Simulation summary

When trigonal ordered InP0.5As0.5 in P3m1, #156 is calculated with GGA-PBEsol, the modulus of rigidity (Hill average) is 28.41 GPa, the Hill Young's modulus E_H is 73.65 GPa, the elastic tensor component C11 is 101.5 GPa, the elastic tensor component C12 is 44.92 GPa, the elastic tensor component C13 is 32.86 GPa and the elastic tensor component C33 is 117.2 GPa. Measurements on PbSe (Fm-3m) at ambient pressure find a shear modulus of 25.4 GPa, a C11 of 124 GPa (300 K) and a C44 of 15.91 GPa (298 K). Measurements on PbSe (clausthalite, Fm-3m) at ambient pressure find a Young's modulus of 66.9 GPa. Measurements on PbSe (rock salt, Fm-3m) at ambient pressure find a C12 of 19.8 GPa (195.8 K). We ran GGA-PBE on rock-salt lead monoselenide in Fm-3m, #225 (pressure: 4 GPa) and found that its modulus of rigidity (Hill average) is 31.56 GPa, its Hill Young's modulus E_H is 81.32 GPa, its elastic tensor component C11 is 161.0 GPa, its elastic tensor component C12 is 15.49 GPa and its elastic tensor component C44 is 16.63 GPa. In the lab, CdF2 (Fm-3m) at ambient pressure shows a shear modulus of 33 GPa. In the lab, CdF2 (fluorite, Fm-3m) at ambient pressure shows a C11 of 186 GPa (single crystal, 300 K, ultrasonic), a C12 of 68 GPa (single crystal, 300 K, ultrasonic), a C44 of 21.7 GPa (single crystal, 300 K, ultrasonic) and a Poisson's ratio of 0.358 (295 K, Hill average of single-crystal constants, ultrasonic pulse). When cubic cadmium difluoride (pressure: 10 GPa) is calculated with PET-OMAD-S (machine-learned potential), the modulus of rigidity (Hill average) is 36.38 GPa, the Hill Young's modulus E_H is 101.3 GPa, the elastic tensor component C11 is 231.2 GPa, the elastic tensor component C12 is 120.5 GPa, the elastic tensor component C44 is 27.31 GPa and the Poisson's ratio (Hill) is 0.393. When tetragonal ScAl2N3 in I-4m2, #119 (uniaxial strain ∥ [110]: -0.5%) is calculated with GGA-PBEsol, the modulus of rigidity (Hill average) is 69.25 GPa, the Hill Young's modulus E_H is 184.1 GPa, the total energy per atom referenced to zero strain is 0.108 meV per atom, the stress along the uniaxial loading direction (positive for tension) is -0.573 GPa and the Poisson's ratio (Hill) is 0.330. We ran PET-OMAD-S (machine-learned potential) on tetragonal ordered In0.25Al0.75P in P-4m2, #115 and found that its modulus of rigidity (Hill average) is 37.48 GPa, its Hill Young's modulus E_H is 96.88 GPa, its elastic tensor component C11 is 136.8 GPa, its elastic tensor component C12 is 36.44 GPa, its elastic tensor component C13 is 60.79 GPa and its elastic tensor component C33 is 110.6 GPa. We ran PET-MAD-S 1.6 (machine-learned potential) on InBPSb in R3m and found that its modulus of rigidity (Hill average) is 47.98 GPa, its Hill Young's modulus E_H is 119.2 GPa, its elastic tensor component C11 is 142.2 GPa, its elastic tensor component C12 is 41.83 GPa, its elastic tensor component C13 is 36.33 GPa and its elastic tensor component C33 is 183.8 GPa. We ran GGA-PBEsol on rhombohedral ordered HgSe0.5Te0.5 in R3m, #160 and found that its modulus of rigidity (Hill average) is 13.78 GPa, its Hill Young's modulus E_H is 37.58 GPa, its elastic tensor component C11 is 68.76 GPa, its elastic tensor component C12 is 35.91 GPa, its elastic tensor component C13 is 31.99 GPa and its elastic tensor component C33 is 74.93 GPa. When LiF (Fm-3m) at ambient pressure is measured, the C11 is 111.2 GPa (single crystal, 300 K), the C12 is 46 GPa (293 K) and the Poisson's ratio is 0.23 (polycrystal, 298 K). When LiF (NaCl type, Fm-3m) at ambient pressure is measured, the C44 is 62.8 GPa (single crystal). When LiF (cubic, Fm-3m) at ambient pressure is measured, the Young's modulus is 116 GPa (polycrystal, 293 K). When LiF (rock salt, Fm-3m) at ambient pressure is measured, the shear modulus is 48.46 GPa (297 K, adiabatic, Hill average from single-crystal constants, resonance). We ran PET-OMAD-S (machine-learned potential) on lithium fluoride (pressure: 15 GPa) and found that its modulus of rigidity (Hill average) is 80.12 GPa, its Hill Young's modulus E_H is 197.5 GPa, its elastic tensor component C11 is 255.7 GPa, its elastic tensor component C12 is 56.81 GPa, its elastic tensor component C44 is 69.31 GPa and its Poisson's ratio (Hill) is 0.233. When trigonal SrCd2As2 in P-3m1, #164 is calculated with GGA-PBEsol, the modulus of rigidity (Hill average) is 30.53 GPa, the Hill Young's modulus E_H is 76.88 GPa, the elastic tensor component C11 is 105.7 GPa, the elastic tensor component C12 is 34.66 GPa and the elastic tensor component C13 is 29.33 GPa. When monoclinic ordered Mg0.25Zn0.75Se in Cm, #8 is calculated with PET-OMAD-S (machine-learned potential), the modulus of rigidity (Hill average) is 22.11 GPa, the Hill Young's modulus E_H is 58.69 GPa, the maximum phonon frequency at Γ (simulation cell) is 307.1 cm⁻¹, the energy relative to the composition-weighted average of ZnSe and MgSe in their P63mc forms is 13.09 meV per atom, the Poisson's ratio (Hill) is 0.327 and the polycrystalline longitudinal elastic wave velocity v_l is 4.245 km/s. When L21 ScCu2Al (at the lattice parameters of ScCu2Ga) is calculated with PET-OMAD-S (machine-learned potential), the modulus of rigidity (Hill average) is 47.55 GPa, the Hill Young's modulus E_H is 125.2 GPa, the elastic tensor component C11 is 149.8 GPa, the elastic tensor component C12 is 95.19 GPa, the elastic tensor component C44 is 68.93 GPa and the Poisson's ratio (Hill) is 0.316. We ran GGA-PBEsol on half-Heusler niobium iron antimonide and found that its modulus of rigidity (Hill average) is 87.22 GPa, its Hill Young's modulus E_H is 225.9 GPa, its elastic tensor component C11 is 341.9 GPa, its elastic tensor component C12 is 105.0 GPa, its elastic tensor component C44 is 70.94 GPa and its Poisson's ratio (Hill) is 0.295. We ran GGA-PBEsol on tetragonal B2AsSb in P-4m2, #115 and found that its modulus of rigidity (Hill average) is 102.6 GPa, its Hill Young's modulus E_H is 239.6 GPa, its elastic tensor component C11 is 268.0 GPa, its elastic tensor component C12 is 23.10 GPa and its elastic tensor component C13 is 66.84 GPa. We ran GGA-PBEsol on antifluorite Na2S in Fm-3m (-2% biaxial strain in the (001) plane) and found that its modulus of rigidity (Hill average) is 18.93 GPa, its Hill Young's modulus E_H is 47.78 GPa, its total energy per atom referenced to zero strain is 4.032 meV per atom, its average of the two in-plane principal stresses (tension taken as positive) is -1.308 GPa and its Poisson's ratio (Hill) is 0.262. As measured, AgCl (Fm-3m) has a shear modulus of 7.099 GPa (face centered cubic), a Young's modulus of 20 GPa, a C11 of 60 GPa (NaCl structure), a C12 of 36 GPa (NaCl structure), a C44 of 6.2 GPa (295 K) and a Poisson's ratio of 0.41 (cerargyrite). We ran LDA on rock-salt AgCl in Fm-3m and found that its modulus of rigidity (Hill average) is 8.84 GPa, its Hill Young's modulus E_H is 25.46 GPa, its elastic tensor component C11 is 99.27 GPa, its elastic tensor component C12 is 55.38 GPa, its elastic tensor component C44 is 4.30 GPa and its Poisson's ratio (Hill) is 0.439. When tetragonal Na2HgS2 in I4/mmm, #139 is calculated with SevenNet-0 (machine-learned potential) (remark: doubtful: the cell is unstable against strain in DFT), the modulus of rigidity (Hill average) is 8.36 GPa, the Hill Young's modulus E_H is 22.13 GPa, the elastic tensor component C11 is 36.34 GPa, the elastic tensor component C12 is 15.36 GPa, the elastic tensor component C13 is 7.43 GPa and the elastic tensor component C33 is 56.91 GPa.